How well do first-principles methods describe U2Ni2In (P4/mbm)?

### Lattice constant c
| source | value | notes |
|---|---|---|
| expt. | 3.572 Å | X-ray diffraction |
| expt. | 3.576 Å | Mo2FeB2 type, powder, X-ray diffraction |
| PBEsol | 3.285 Å | calculated |

### Lattice constant a
| source | value | notes |
|---|---|---|
| expt. | 7.374 Å | X-ray diffraction |
| expt. | 7.39 Å | Mo2FeB2 type, powder, X-ray diffraction |
| PBEsol | 7.445 Å | calculated |